{"compound": "PbBaPI", "space_group": "Pmm2, no. 25", "method": "rev-vdW-DF2", "volume [Å³/atom]": 48.8}
{"compound": "Sr2PbSnO6", "space_group": "I4/m", "system": "at 6 GPa", "method": "PET-OMAD-S (machine-learned potential)", "volume [Å³/atom]": 13.4}
{"compound": "WZrS2", "space_group": "Pmm2, no. 25", "system": "[010] axis strained uniaxially by -2%", "method": "rev-vdW-DF2", "volume [Å³/atom]": 15.9}
{"compound": "PtNa3O2", "space_group": "P42/mnm, no. 136", "method": "DFT (PBE)", "volume [Å³/atom]": 17.2}
{"compound": "zinc-blende GaN", "space_group": "F-43m, no. 216", "system": "under 4 GPa", "method": "DFT (PBE)", "volume [Å³/atom]": 11.6, "lab value": "GaN (P63mc) at ambient pressure: volume = 11.52 Å³/atom (diffraction)"}
{"compound": "double perovskite InAgCs2F6", "space_group": "Fm-3m, no. 225", "method": "DFT (r2SCAN)", "volume [Å³/atom]": 18.6}
{"compound": "fcc Co", "method": "SevenNet-l3i5 (machine-learned potential)", "volume [Å³/atom]": 10.9, "lab value": "volume = 11.13 Å³/atom (291 K, diffraction)"}
{"compound": "VZr3CN3", "space_group": "Amm2, no. 38", "method": "MACE-MPA-0 (machine-learned potential)", "volume [Å³/atom]": 11.6}
{"compound": "SnZnO3", "space_group": "R32, no. 155", "method": "rigid-ion Morse (force field)", "volume [Å³/atom]": 11.1}
{"compound": "trigonal Se", "space_group": "P3221", "system": "+0.8% biaxial strain in the (0001) plane", "method": "PET-MAD-S 1.6+D3(BJ) (machine-learned potential)", "remark": "doubtful: it relaxed to a cell whose proportions differ from the given one's by over 8%", "volume [Å³/atom]": 28.0, "lab value": "unstrained Se (P3221): volume = 27.10 Å³/atom (diffraction)"}
{"compound": "NiPd2CoFe2", "space_group": "Amm2, no. 38", "system": "[010] axis strained uniaxially by +1.5%", "method": "PET-OMat-S (machine-learned potential)", "volume [Å³/atom]": 12.8}
{"compound": "W2SeS6O3", "space_group": "Cmmm, no. 65", "method": "PET-OMat-S (machine-learned potential)", "volume [Å³/atom]": 22.8}